Simulation summary

Task: estimate the r2SCAN result for CrB-type niobium monoboride (Cmcm).
Answer: phonon-limited resistivity at 300 K 9.7 μΩ cm
Experiment gives it a resistivity of 64.5 μΩ cm (293 K, compiled value from a 1956 measurement).